Formula	Symmetry	Case	Method	Remark	Result	measured
cubic calcium metasilicate perovskite	Pm-3m, no. 221	(001) in-plane biaxial strain of -0.75%	HSE06	-	calculated band-gap energy 5.93 eV	-
ScMnBr5	C2/c	-	PBEsol+DMFT	-	highest long-lived on-site d-electron moment in the paramagnetic (PM) phase 4.830 μ_B; maximum short-time (τ = 0) d-shell moment 4.848 μ_B	-
AgAl3P2Se2	P-4m2, no. 115	-	PET-OMat-S (machine-learned potential)	-	lowest zone-center optical phonon frequency (negative if imaginary) 43.69 cm⁻¹	-
ZrSnPt2S8	C2/m, no. 12	-	r²SCAN	-	average electron effective mass 0.39 m0	-
In3GaAs4	I4/mmm	at 0.5 GPa	PET-OMat-S (machine-learned potential)	-	cell volume per atom 22.7 Å³ per atom	-
Pb5HgSSe5	R3	-	r²SCAN	-	formation energy per atom -0.48 eV/atom	-
cadmium germanium arsenide (CdGeAs2)	P-4m2, no. 115	-	HSE06	-	calculated band-gap energy 0.00 eV	CdGeAs2 (I-42d): band gap = 0.57 eV
YGe2	C2/m, no. 12	-	optPBE-vdW	-	formation energy per atom -0.53 eV/atom	-
Li2HgGeS2Se2	Fmm2, no. 42	(001) in-plane biaxial strain of -2%	WC	-	calculated Eg^dir 1.298 eV	-
MnNbCo4	F-43m, no. 216	-	PBEsol	-	cell volume per atom 11.7 Å³ per atom	-
Mn3Fe2Ni2	Imm2	at 20 GPa	HSE06	doubtful: the run may have ended in a false, metastable or unconverged electronic or spin state	DOS near EF (about ±0.2 eV) 0.330 states/eV per atom; spin polarization ratio near the Fermi energy -2.10 %; highest spin magnetic moment among all atomic sites 3.446 μ_B	-
CoCr2Se4	C2/m, no. 12	-	PBEsol	-	cell volume per atom 17.2 Å³ per atom	-
ordered Cd0.6Zn0.4Te	Cm, no. 8	-	bond-order (force field)	without LO-TO splitting	highest phonon wavenumber at q = 0 (without LO–TO splitting) 233 cm⁻¹	-
Y2CN2O2	P63/mmc, no. 194	-	MS2	-	formation energy per atom -2.30 eV/atom	-
Zn4SSe3	Amm2	-0.5% uniaxial strain along [010]	HSE06	-	calculated band-gap energy 2.54 eV	-
half-Heusler MgPtSn	-	-	rVV10	-	DOS near EF (about ±0.2 eV) 0.452 states/eV per atom; mean magnitude of the group velocity on the Fermi surface 9.140 10⁵ m/s; modulus of rigidity (Hill average) 28.28 GPa; VRH-averaged elastic modulus E 76.36 GPa; c11 120.3 GPa; c12 67.34 GPa	-